First-principles data

zinc-blende CSi, uniaxial strain ε = -1% along [001]
functional: vdW-DF-cx
lowest Γ-point phonon frequency excluding acoustic modes (imaginary reported as negative): 803.0 cm-1

L10 NiFe (P4/mmm), +1% uniaxial strain along [001]
functional: MACE-MPA-0 (machine-learned potential)
lowest Γ-point phonon frequency excluding acoustic modes (imaginary reported as negative): 164.3 cm-1

KLiSe2 (P6_3/mmc)
functional: SevenNet-0 (machine-learned potential)
lowest Γ-point phonon frequency excluding acoustic modes (imaginary reported as negative): -27.30 cm-1

berlinite (AlO4P)
functional: DFT (LDA)
lowest Γ-point phonon frequency excluding acoustic modes (imaginary reported as negative): 46.50 cm-1
relative permittivity εr (electronic contribution, averaged over directions): 2.468
static refractive index n(0) averaged over directions: 1.571
linear birefringence (e-ray index minus o-ray index): 0.010
lab value: electronic permittivity 2.35 (along c, optical value quoted from Weber's handbook), refractive index 1.524 (berlinite, mean of ordinary and extraordinary indices, wavelength not clearly stated)

BiClTe (P6_3mc)
functional: PBE+D3(BJ)
lowest Γ-point phonon frequency excluding acoustic modes (imaginary reported as negative): 21.39 cm-1

BaO3Ti (Amm2), biaxially strained by -1% in the (010) plane
functional: DFT-PBEsol
lowest Γ-point phonon frequency excluding acoustic modes (imaginary reported as negative): 101.5 cm-1
relative permittivity εr (electronic contribution, averaged over directions): 6.120
static refractive index n(0) averaged over directions: 2.474
lab value: unstrained BaO3Ti (P4mm): electronic permittivity 5.76 (approximate, square of visible refractive index 2.4); unstrained BaO3Ti (orthorhombic, Amm2): refractive index 2.395 (at 589 nm, least principal value)

HfO4Zr (P-4m2), biaxially strained by -1.5% in the (001) plane
functional: DFT (LDA)
lowest Γ-point phonon frequency excluding acoustic modes (imaginary reported as negative): 129.8 cm-1

As2BIn (P-4m2), biaxially strained by +3% in the (001) plane
functional: PET-OMAD-S (machine-learned potential)
lowest Γ-point phonon frequency excluding acoustic modes (imaginary reported as negative): 81.18 cm-1

Cd3Hg3Se8Zn2 (Cmm2), biaxially strained by +2.4% in the (001) plane
functional: Stillinger-Weber (force field)
lowest Γ-point phonon frequency excluding acoustic modes (imaginary reported as negative): 52.20 cm-1

NbMoS4 (P-6m2)
functional: r2SCAN+rVV10
lowest Γ-point phonon frequency excluding acoustic modes (imaginary reported as negative): 27.13 cm-1

HgSTe5Zn5 (P3m1)
functional: DFT-PBEsol
lowest Γ-point phonon frequency excluding acoustic modes (imaginary reported as negative): 19.48 cm-1

IMn2P (P-6m2)
functional: PET-OMat-S (machine-learned potential)
remark: not the ground state
lowest Γ-point phonon frequency excluding acoustic modes (imaginary reported as negative): 59.43 cm-1